DFT results

- B1 YS: LDA electronic density of states near the Fermi level (within about 0.4 eV) 0.409 states/eV per atom, VRH shear modulus G 49.38 GPa, isotropic Young's modulus in the Voigt–Reuss–Hill (VRH) scheme 129.0 GPa, C11 284.3 GPa, C12 24.56 GPa, C44 22.34 GPa [measured: shear modulus = 48.88 GPa (single crystal, isotropic average of ultrasonic single-crystal elastic constants), Young's modulus = 125.5 GPa (single crystal, isotropic average of ultrasonic single-crystal elastic constants), C11 = 250 GPa, C12 = 20 GPa, C44 = 30 GPa]
- Pb₃HgSn₂Te₆ (space group #38): r²SCAN electronic density of states near the Fermi level (within about 0.4 eV) 0.247 states/eV per atom
- CuBi₂CrO₆ (space group #12): SOGGA electronic density of states near the Fermi level (within about 0.4 eV) 0.359 states/eV per atom, spin polarization near the Fermi level 77.84 %, maximum local spin moment 1.801 μB
- Al₅N₂SbP₂ (space group #8): LDA electronic density of states near the Fermi level (within about 0.4 eV) 0.105 states/eV per atom
- Ta₃Pt₂ (space group #69): HSE electronic density of states near the Fermi level (within about 0.4 eV) 0.589 states/eV per atom
- Ba₂Sr₂Cd₄Si₃Ge (space group #107): HSE electronic density of states near the Fermi level (within about 0.4 eV) 0.130 states/eV per atom
- FeMo₅Ge₂ (space group #115): r2SCAN+rVV10 electronic density of states near the Fermi level (within about 0.4 eV) 0.576 states/eV per atom, spin polarization near the Fermi level 6.47 %, maximum local spin moment 2.696 μB
- Zr₄TaAl (space group #38): AM05 electronic density of states near the Fermi level (within about 0.4 eV) 1.087 states/eV per atom